First-principles data

Crystal  Space group  measured  Theory  Remark  ΔE_f [eV/atom]
tetragonal SnO  -  formation enthalpy -286.2 kJ/mol (298 K)  PBE+D3(BJ)  -  -1.37
AgCuO  P4322  -  DFT-r2SCAN  doubtful  -0.37
CoAg2Al  R-3m  -  DFT-PBE  -  0.22
Ge3Sn8C3  Cm  -  PBE+D3(BJ)  -  0.69
monoclinic Nb6C5  -  -  PET-OMAD-S (machine-learned potential)  -  -0.70
rhombohedral TiNbCo4  #166  -  DFT-r2SCAN  -  -0.08
tetragonal Na2TiCrO6  #123  -  WC  -  -2.26
HfPtS4  P2/m  -  r2SCAN+rVV10  -  -1.11
monoclinic ZrMo2SnS8  #3  -  DFT (LDA)  doubtful: it includes the strain energy of another functional's geometry  -0.85
orthorhombic SnGe2SiO8  #47  -  DFT-PBE  -  -1.78
cubic Sr3Co4Ga4  #217  -  DFT-PBE  -  -0.25
rhombohedral AgInTe2  #166  AgInTe2 (I-42d): formation enthalpy -115.1 kJ/mol, or -0.2982 eV/atom (powder, 298 K, solid-state EMF at 420-489 K)  DFT-r2SCAN  -  -0.26
trigonal Cu3Co2Ni  #164  -  PET-OMat-S (machine-learned potential)  -  0.21
trigonal LaScO3  #156  -  SCAN  doubtful: it includes the strain energy of another functional's geometry  -3.67
orthorhombic Sn2CSi  #25  -  DFT-PBEsol  doubtful: it includes the strain energy of another functional's geometry  0.46
CaMg2Sb2  P-3m1  -  PW91  -  -0.76